## ZnTe (F-43m)
PBE results
lattice constant a: 6.180 Å
experimental value: a = 6.079 Å (diffraction)

## TiCrV2O8 (titanium chromium vanadium oxide) (C2/m, #12)
SevenNet-0 (machine-learned potential) results
volume: 12.4 Å³/atom

## In2Si25C27 (Imm2, #44), middle pair
r2SCAN results
remark: doubtful
interaction energy of the pair (negative for attraction): -0.279 eV

## GaAl3As3Bi(11-20) (R3m, #160), 10.3 Å film
r2SCAN results
ionization potential: 4.88 eV